First-principles data

crystal  symmetry  system  functional  remark  result  experiment
CsGaSe2  C2/c  neutral Cs vacancy, 32-atom cell, from the pure elements  DFT (PBEsol)  -  defect formation enthalpy ΔHf 3.57 eV  -
TaVFe4  F-43m  -  HISS  -  density of states within about 0.4 eV of the Fermi energy 0.276 states/eV per atom; spin polarization near the Fermi level 22.98 %; largest single-site spin moment (m_max) 2.807 Bohr magnetons  -
Sc4RhCu2Ga  R-3m, No. 166  -  r2SCAN meta-GGA  -  lattice parameter a 4.606 Å; c lattice constant 22.62 Å; volumetric mass density 5.749 g/cm3; average nearest-neighbor distance 2.778 Å; minimum interatomic distance 2.742 Å  -
NaN3  R-3m  neutral Na vacancy, 32-atom cell  BEEF-vdW  -  total spin magnetic moment of the cell 0.995 Bohr magnetons; largest single-site spin moment (m_max) 0.064 Bohr magnetons  -
BaSrRu2O6  P63/mmc, No. 194  -  DFT (PBEsol)  -  formation enthalpy -1.89 eV per atom  -
Hf4Zr4CN  C2/m, No. 12  -  DFT (PBEsol)  -  density of states within about 0.4 eV of the Fermi energy 0.841 states/eV per atom; G_Hill 46.97 GPa; polycrystalline Young's modulus (Hill) 125.6 GPa; highest Γ-point phonon frequency of the simulation cell 611.1 cm-1; energy relative to the composition-weighted average of Hf2Zr2N and Hf2Zr2C in their P-3m1 forms -10.88 meV/atom; ν_VRH 0.338  -
Mg3ZrCu4  R-3m  (10-10) surface, 3.8 Å film  DFT (PBEsol)  -  workfunction 3.41 eV  -
WMo2Cr (110) surface  P4mm, No. 99  6.5 Å film  r2SCAN meta-GGA  -  density of states within about 0.2 eV of the Fermi energy 0.790 states/eV per atom  -
La5AgSn2  I4/mmm, No. 139  -  r2SCAN meta-GGA  -  lattice parameter a 7.283 Å; c lattice constant 9.237 Å  -
FePtCu  Imm2, No. 44  -  HSE06 hybrid DFT  -  density of states within about 0.2 eV of the Fermi energy 0.336 states/eV per atom; spin polarization near the Fermi level -37.28 %; largest single-site spin moment (m_max) 3.492 Bohr magnetons  -
Rb2CaCl2I2  I4/mmm  neutral Cl vacancy, 35-atom cell  evGW@r²SCAN  -  computed largest spacing between adjacent energy levels near the Fermi level 3.499 eV; computed occupied-unoccupied gap 3.092 eV  -
FeF2  -  (001) film, about 10 Å thick, with Cl for the outermost F  HSE12s  doubtful: the result may owe much to the strain of another method's geometry  VBM depth below vacuum 7.35 eV  -
TiAl2  I41/amd, No. 141  zirconium at the titanium position (Zr_Ti), 1 in 8  r2SCAN meta-GGA  -  lattice parameter a 3.973 Å; c lattice constant 24.33 Å; average of the 12 shortest interatomic distances from the doping site 2.871 Å; ΔV_atom/V_atom 1.894 %  -
ScGa2AlO6  C2/c, No. 15  -  HSE06 hybrid DFT  -  computed minimum direct band gap 5.096 eV  -
Sc4CP2 (100) surface  Pbam, No. 55  12.9 Å film  DFT (PBEsol)  -  computed band gap 0.00 eV  -
FeZnSn2O6  R3, No. 146  gallium at the iron position (Ga_Fe), 1 in 4  HSE06 hybrid DFT  -  density of states within about 0.4 eV of the Fermi energy 0.034 states/eV per atom; spin polarization near the Fermi level -4.95 %; total spin magnetic moment of the cell 11.98 Bohr magnetons; largest single-site spin moment (m_max) 3.550 Bohr magnetons  -
FeGaGe (010) surface  Fddd, No. 70  4.3 Å film  HSE06 hybrid DFT  -  workfunction 4.03 eV  -
Ti2GeO6  P42/mnm, No. 136  hafnium at the titanium position (Hf_Ti), 1 in 8  DFT (PBEsol)  -  substitutional energy -0.84 eV  -
Sr2FeTaO6  Fm-3m, No. 225  -  HSE06 hybrid DFT  not the ground state  computed largest spacing between adjacent energy levels near the Fermi level 2.867 eV; computed occupied-unoccupied gap 2.867 eV; largest single-site spin moment (m_max) 4.196 Bohr magnetons  Sr2FeTaO6 (alloy, Pnma): band gap = 2.08 eV (nanostructure, diffuse reflectance)
SrPdAgAs2  P4/nmm  (100) surface, 8.8 Å film  MS-B86bl  doubtful: it includes the strain energy of another functional's geometry  surface energy σ 0.75 J/m2  -
Ta3MoN4  P2/m, No. 10  carbon at the nitrogen position (C_N) (next to 1 Mo and 5 Ta), 1 in 16  r2SCAN meta-GGA  -  density of states within about 0.4 eV of the Fermi energy 0.322 states/eV per atom  -
V4AlGa5  P1  -  DFT-LDA  doubtful: it includes the strain energy of another functional's geometry  formation enthalpy -0.19 eV per atom  -
monoclinic AlNbO4  -  zirconium at the aluminum position (Zr_Al), 1 in 6  PBEsol+DMFT  -  largest paramagnetic-state d-shell local moment at long times 0.724 Bohr magnetons; maximum instantaneous local moment of a d shell 1.504 Bohr magnetons  -
Zr3Fe2Cu  P4/mmm  (110) surface, 4.4 Å film  EAM (force field)  -  surface energy σ 2.28 J/m2  -
Rh4CoNi5 (110) surface  C2/m, No. 12  10.5 Å film  DFT (PBEsol)  -  computed band gap 0.00 eV  -
La4BBrCl4  C2/m, No. 12  -  r2SCAN meta-GGA  -  V/N 31.1 Å^3/atom  -
ZrW2MoN2  P4mm, No. 99  -  PET-OMat-S (machine-learned potential)  -  formation enthalpy -0.15 eV per atom  -
Ca2CuFeO3S  -  (100) film, about 8 Å thick, with Co for the outermost Fe  HSE12s  -  magnetization M 0.56 Bohr magnetons per atom  -
In3Ga2N5  R3m  neutral In vacancy (site 1 of 3), 30-atom cell  DFT (PBEsol)  -  total spin magnetic moment of the cell 2.937 Bohr magnetons; largest single-site spin moment (m_max) 0.593 Bohr magnetons  -
Ti4NbCN4  R-3m, No. 166  neutral vacancy on the titanium sublattice (V_Ti) (next to 6 N), 40-atom cell, from the pure elements  HSE06 hybrid DFT  doubtful: it includes the strain energy of another functional's geometry  defect formation enthalpy ΔHf 3.25 eV  -
NiAs-type TiS  -  -  r2SCAN meta-GGA  -  density of states within about 0.4 eV of the Fermi energy 0.608 states/eV per atom  -
Ag4Mn3Te8  R-3m, No. 166  -  r²SCAN+rVV10  -  density of states within about 0.4 eV of the Fermi energy 0.490 states/eV per atom; spin polarization near the Fermi level 43.60 %; largest single-site spin moment (m_max) 4.070 Bohr magnetons  -